Computed values

harmonic phonons (r2SCAN+U, with PBEsol+U's Born charges) gives La₂MnO₄ in No. 138 (element: O) a minimum Γ-point optical phonon frequency using r2SCAN with a Hubbard U correction (imaginary modes negative) of 60 1/cm, an ω_max(Γ) (r2SCAN+U, no LO-TO splitting) of 642 1/cm, a lowest vibrational frequency among modes that double the unit cell (r2SCAN with Hubbard U, negative for an unstable mode) of 25 1/cm, a largest imaginary phonon frequency (r2SCAN+U, reported as negative, 0 if none) of 0 1/cm, a maximum phonon frequency ω_max calculated with r²SCAN+U of 642 1/cm and a centroid of the r2SCAN+U phonon DOS of 249 1/cm. harmonic phonons (r2SCAN+U, with PBEsol+U's Born charges) predicts that Ni₁₇O₄(AsO₆)₂(AsO₄)₄ in No. 10 has a minimum Γ-point optical phonon frequency using r2SCAN with a Hubbard U correction (imaginary modes negative) of 111 1/cm, a centroid of the r2SCAN+U phonon DOS of 382 1/cm, a vibrational zero-point energy at the r2SCAN+U level of 71.0 meV atom⁻¹, a maximum phonon frequency ω_max calculated with r²SCAN+U of 866 1/cm, a one-dimensional root-mean-square displacement of oxygen at 0 K from r2SCAN+U of 0.0524 Å and an O mean force constant ⟨F⟩ from r2SCAN+U of 244 N/m. r2SCAN+U, harmonic gives zircon-type LuVO₄ (element: V) a minimum Γ-point optical phonon frequency using r2SCAN with a Hubbard U correction (imaginary modes negative) of 97 1/cm, an ω_max(Γ) (r2SCAN+U, no LO-TO splitting) of 922 1/cm, a lowest vibrational frequency among modes that double the unit cell (r2SCAN with Hubbard U, negative for an unstable mode) of 56 1/cm, a largest imaginary phonon frequency (r2SCAN+U, reported as negative, 0 if none) of 0 1/cm, a maximum phonon frequency ω_max calculated with r²SCAN+U of 978 1/cm and a centroid of the r2SCAN+U phonon DOS of 385 1/cm. In the lab, LuVO4 (I41/amd) shows a highest zone-centre phonon of 901 cm⁻¹ (Raman). r2SCAN+U, harmonic predicts that LiNiO₂ in No. 141 has a minimum Γ-point optical phonon frequency using r2SCAN with a Hubbard U correction (imaginary modes negative) of 181 1/cm, an ω_max(Γ) (r2SCAN+U, no LO-TO splitting) of 567 1/cm, a lowest vibrational frequency among modes that double the unit cell (r2SCAN with Hubbard U, negative for an unstable mode) of -240 1/cm, a largest imaginary phonon frequency (r2SCAN+U, reported as negative, 0 if none) of -240 1/cm and a maximum phonon frequency ω_max calculated with r²SCAN+U of 575 1/cm. Experiment gives LiNiO2 (R-3m) a highest zone-centre phonon of 545 cm⁻¹ (powder, Raman scattering). r2SCAN+U, harmonic gives Cu₂MgO₄ in No. 88 (element: Mg) a minimum Γ-point optical phonon frequency using r2SCAN with a Hubbard U correction (imaginary modes negative) of 136 1/cm, an ω_max(Γ) (r2SCAN+U, no LO-TO splitting) of 702 1/cm, a lowest vibrational frequency among modes that double the unit cell (r2SCAN with Hubbard U, negative for an unstable mode) of 77 1/cm, a largest imaginary phonon frequency (r2SCAN+U, reported as negative, 0 if none) of 0 1/cm, a maximum phonon frequency ω_max calculated with r²SCAN+U of 711 1/cm and a centroid of the r2SCAN+U phonon DOS of 383 1/cm. harmonic phonons (r2SCAN+U, with PBEsol+U's Born charges) predicts that Sm₂V₂O₇ in No. 227 has a minimum Γ-point optical phonon frequency using r2SCAN with a Hubbard U correction (imaginary modes negative) of -413 1/cm, an ω_max(Γ) (r2SCAN+U, no LO-TO splitting) of 710 1/cm, a lowest vibrational frequency among modes that double the unit cell (r2SCAN with Hubbard U, negative for an unstable mode) of -488 1/cm, a largest imaginary phonon frequency (r2SCAN+U, reported as negative, 0 if none) of -488 1/cm and a maximum phonon frequency ω_max calculated with r²SCAN+U of 727 1/cm. r2SCAN+U+rVV10, harmonic gives K₂WOF₆ in No. 8 a minimum Γ-point optical phonon frequency using r2SCAN with a Hubbard U correction (imaginary modes negative) of 62 1/cm, an ω_max(Γ) (r2SCAN+U, no LO-TO splitting) of 974 1/cm, a lowest vibrational frequency among modes that double the unit cell (r2SCAN with Hubbard U, negative for an unstable mode) of -13 1/cm, a largest imaginary phonon frequency (r2SCAN+U, reported as negative, 0 if none) of -13 1/cm and a maximum phonon frequency ω_max calculated with r²SCAN+U of 996 1/cm. r2SCAN+U, harmonic predicts that LiTiO₂ in No. 70 has a minimum Γ-point optical phonon frequency using r2SCAN with a Hubbard U correction (imaginary modes negative) of 176 1/cm, an ω_max(Γ) (r2SCAN+U, no LO-TO splitting) of 505 1/cm, a lowest vibrational frequency among modes that double the unit cell (r2SCAN with Hubbard U, negative for an unstable mode) of -351 1/cm, a largest imaginary phonon frequency (r2SCAN+U, reported as negative, 0 if none) of -876 1/cm and a maximum phonon frequency ω_max calculated with r²SCAN+U of 1058 1/cm. harmonic phonons (r2SCAN+U, with PBEsol+U's Born charges) predicts that Fe₂Al₂As₂O₉ in No. 55 has a minimum Γ-point optical phonon frequency using r2SCAN with a Hubbard U correction (imaginary modes negative) of 111 1/cm, an ω_max(Γ) (r2SCAN+U, no LO-TO splitting) of 872 1/cm, a lowest vibrational frequency among modes that double the unit cell (r2SCAN with Hubbard U, negative for an unstable mode) of 67 1/cm, a largest imaginary phonon frequency (r2SCAN+U, reported as negative, 0 if none) of 0 1/cm, a maximum phonon frequency ω_max calculated with r²SCAN+U of 886 1/cm and a centroid of the r2SCAN+U phonon DOS of 407 1/cm. r2SCAN+U, harmonic predicts that GaVO₄ in No. 152 (element: V) has a minimum Γ-point optical phonon frequency using r2SCAN with a Hubbard U correction (imaginary modes negative) of 31 1/cm, an ω_max(Γ) (r2SCAN+U, no LO-TO splitting) of 995 1/cm, a lowest vibrational frequency among modes that double the unit cell (r2SCAN with Hubbard U, negative for an unstable mode) of 25 1/cm and a maximum phonon frequency ω_max calculated with r²SCAN+U of 1005 1/cm. harmonic phonons (r2SCAN+U, with PBEsol+U's Born charges) predicts that Cr₃(P₂O₇)₂ in No. 2 has a minimum Γ-point optical phonon frequency using r2SCAN with a Hubbard U correction (imaginary modes negative) of 92 1/cm, a centroid of the r2SCAN+U phonon DOS of 522 1/cm, a vibrational zero-point energy at the r2SCAN+U level of 97.1 meV atom⁻¹ and a maximum phonon frequency ω_max calculated with r²SCAN+U of 1305 1/cm. harmonic phonons (r2SCAN+U, with PBEsol+U's Born charges) gives Li₃Ti₂O₅ in No. 12 a minimum Γ-point optical phonon frequency using r2SCAN with a Hubbard U correction (imaginary modes negative) of 91 1/cm, an ω_max(Γ) (r2SCAN+U, no LO-TO splitting) of 667 1/cm, a lowest vibrational frequency among modes that double the unit cell (r2SCAN with Hubbard U, negative for an unstable mode) of 53 1/cm, a largest imaginary phonon frequency (r2SCAN+U, reported as negative, 0 if none) of 0 1/cm, a maximum phonon frequency ω_max calculated with r²SCAN+U of 837 1/cm and a centroid of the r2SCAN+U phonon DOS of 387 1/cm. r2SCAN+U, harmonic gives AlTiBO₅ in No. 58 a minimum Γ-point optical phonon frequency using r2SCAN with a Hubbard U correction (imaginary modes negative) of 117 1/cm, an ω_max(Γ) (r2SCAN+U, no LO-TO splitting) of 1092 1/cm, a lowest vibrational frequency among modes that double the unit cell (r2SCAN with Hubbard U, negative for an unstable mode) of 84 1/cm, a largest imaginary phonon frequency (r2SCAN+U, reported as negative, 0 if none) of 0 1/cm, a highest phonon frequency ω_max calculated with r²SCAN+U of 1093 1/cm and a centroid of the r2SCAN+U phonon DOS of 527 1/cm. r2SCAN+U, harmonic gives Pr₈Ni₄O₁₇ in No. 5 (element: O) a minimum Γ-point optical phonon frequency using r2SCAN with a Hubbard U correction (imaginary modes negative) of 41 1/cm, an ω_max(Γ) (r2SCAN+U, no LO-TO splitting) of 647 1/cm, a lowest vibrational frequency among modes that double the unit cell (r2SCAN with Hubbard U, negative for an unstable mode) of 35 1/cm, a largest imaginary phonon frequency (r2SCAN+U, reported as negative, 0 if none) of 0 1/cm, a maximum phonon frequency ω_max calculated with r²SCAN+U of 660 1/cm and a centroid of the r2SCAN+U phonon DOS of 293 1/cm. harmonic phonons (r2SCAN+U, with PBEsol+U's Born charges) gives alpha-Fe2O3 in R-3c a minimum Γ-point optical phonon frequency using r2SCAN with a Hubbard U correction (imaginary modes negative) of 174 1/cm, a centroid of the r2SCAN+U phonon DOS of 363 1/cm, a vibrational zero-point energy at the r2SCAN+U level of 67.6 meV atom⁻¹, a maximum phonon frequency ω_max calculated with r²SCAN+U of 663 1/cm, a one-dimensional root-mean-square displacement of iron at 0 K from r2SCAN+U of 0.0384 Å and a Fe mean force constant ⟨F⟩ from r2SCAN+U of 244 N/m. harmonic phonons (r2SCAN+U, with PBEsol+U's Born charges) gives NiB₄O₇ in No. 63 a minimum Γ-point optical phonon frequency using r2SCAN with a Hubbard U correction (imaginary modes negative) of 160 1/cm, an ω_max(Γ) (r2SCAN+U, no LO-TO splitting) of 1182 1/cm, a lowest vibrational frequency among modes that double the unit cell (r2SCAN with Hubbard U, negative for an unstable mode) of 152 1/cm, a largest imaginary phonon frequency (r2SCAN+U, reported as negative, 0 if none) of 0 1/cm, a maximum phonon frequency ω_max calculated with r²SCAN+U of 1320 1/cm and a centroid of the r2SCAN+U phonon DOS of 663 1/cm. harmonic phonons (r2SCAN+U, with PBEsol+U's Born charges) predicts that rock-salt MnO in No. 225 has a minimum Γ-point optical phonon frequency using r2SCAN with a Hubbard U correction (imaginary modes negative) of 240 1/cm, an ω_max(Γ) (r2SCAN+U, no LO-TO splitting) of 286 1/cm, a lowest vibrational frequency among modes that double the unit cell (r2SCAN with Hubbard U, negative for an unstable mode) of 135 1/cm, a largest imaginary phonon frequency (r2SCAN+U, reported as negative, 0 if none) of 0 1/cm, a maximum phonon frequency ω_max calculated with r²SCAN+U of 532 1/cm and a centroid of the r2SCAN+U phonon DOS of 267 1/cm. In experiments on it, the highest zone-centre phonon is 293.6 cm⁻¹ (rhombohedrally distorted rock salt, type-II antiferromagnetic, single crystal, 4.3 K, inelastic neutron scattering). harmonic phonons (r2SCAN+U, with PBEsol+U's Born charges) gives K₂NpO₄ in No. 139 a minimum Γ-point optical phonon frequency using r2SCAN with a Hubbard U correction (imaginary modes negative) of 105 1/cm, an ω_max(Γ) (r2SCAN+U, no LO-TO splitting) of 677 1/cm, a lowest vibrational frequency among modes that double the unit cell (r2SCAN with Hubbard U, negative for an unstable mode) of 29 1/cm, a largest imaginary phonon frequency (r2SCAN+U, reported as negative, 0 if none) of 0 1/cm, a maximum phonon frequency ω_max calculated with r²SCAN+U of 780 1/cm and a centroid of the r2SCAN+U phonon DOS of 257 1/cm. harmonic phonons (r2SCAN+U, with PBEsol+U's Born charges) predicts that Li₂CrVO₄ in No. 10 has a minimum Γ-point optical phonon frequency using r2SCAN with a Hubbard U correction (imaginary modes negative) of 215 1/cm, an ω_max(Γ) (r2SCAN+U, no LO-TO splitting) of 603 1/cm, a lowest vibrational frequency among modes that double the unit cell (r2SCAN with Hubbard U, negative for an unstable mode) of 32 1/cm, a largest imaginary phonon frequency (r2SCAN+U, reported as negative, 0 if none) of 0 1/cm, a maximum phonon frequency ω_max calculated with r²SCAN+U of 680 1/cm and a centroid of the r2SCAN+U phonon DOS of 385 1/cm. r2SCAN+U, harmonic predicts that Mg3WO6 in P21/c has a minimum Γ-point optical phonon frequency using r2SCAN with a Hubbard U correction (imaginary modes negative) of -66 1/cm, an ω_max(Γ) (r2SCAN+U, no LO-TO splitting) of 835 1/cm, a lowest vibrational frequency among modes that double the unit cell (r2SCAN with Hubbard U, negative for an unstable mode) of 34 1/cm, a largest imaginary phonon frequency (r2SCAN+U, reported as negative, 0 if none) of -66 1/cm and a maximum phonon frequency ω_max calculated with r²SCAN+U of 852 1/cm. r2SCAN+U, harmonic predicts that rutile CrO₂ has a minimum Γ-point optical phonon frequency using r2SCAN with a Hubbard U correction (imaginary modes negative) of 154 1/cm, an ω_max(Γ) (r2SCAN+U, no LO-TO splitting) of 681 1/cm, a lowest vibrational frequency among modes that double the unit cell (r2SCAN with Hubbard U, negative for an unstable mode) of 119 1/cm, a largest imaginary phonon frequency (r2SCAN+U, reported as negative, 0 if none) of 0 1/cm, a maximum phonon frequency ω_max calculated with r²SCAN+U of 683 1/cm and a centroid of the r2SCAN+U phonon DOS of 420 1/cm. Experiment gives it a highest zone-centre phonon of 682 cm⁻¹ (polarized Raman spectroscopy). r2SCAN+U, harmonic predicts that Ba₃NiO₄ in No. 47 has a minimum Γ-point optical phonon frequency using r2SCAN with a Hubbard U correction (imaginary modes negative) of 70 1/cm, an ω_max(Γ) (r2SCAN+U, no LO-TO splitting) of 504 1/cm, a lowest vibrational frequency among modes that double the unit cell (r2SCAN with Hubbard U, negative for an unstable mode) of 39 1/cm, a largest imaginary phonon frequency (r2SCAN+U, reported as negative, 0 if none) of 0 1/cm, a maximum phonon frequency ω_max calculated with r²SCAN+U of 580 1/cm and a centroid of the r2SCAN+U phonon DOS of 226 1/cm. harmonic phonons (r2SCAN+U+rVV10, with PBEsol+U's Born charges) gives LiCuO2 in Fd-3m a minimum Γ-point optical phonon frequency using r2SCAN with a Hubbard U correction (imaginary modes negative) of 190 1/cm, a centroid of the r2SCAN+U phonon DOS of 368 1/cm, a maximum phonon frequency ω_max calculated with r²SCAN+U of 573 1/cm, a vibrational zero-point energy at the r2SCAN+U level of 68.4 meV atom⁻¹ and a harmonic volumetric heat capacity at 298 K (dispersion-corrected r2SCAN+U) of 3.75 MJ/(m³·K). harmonic phonons (r2SCAN+U, with PBEsol+U's Born charges) predicts that CuNi₃O₄ in No. 140 has a minimum Γ-point optical phonon frequency using r2SCAN with a Hubbard U correction (imaginary modes negative) of 158 1/cm, an ω_max(Γ) (r2SCAN+U, no LO-TO splitting) of 555 1/cm, a lowest vibrational frequency among modes that double the unit cell (r2SCAN with Hubbard U, negative for an unstable mode) of 115 1/cm, a largest imaginary phonon frequency (r2SCAN+U, reported as negative, 0 if none) of 0 1/cm, a maximum phonon frequency ω_max calculated with r²SCAN+U of 583 1/cm and a centroid of the r2SCAN+U phonon DOS of 316 1/cm.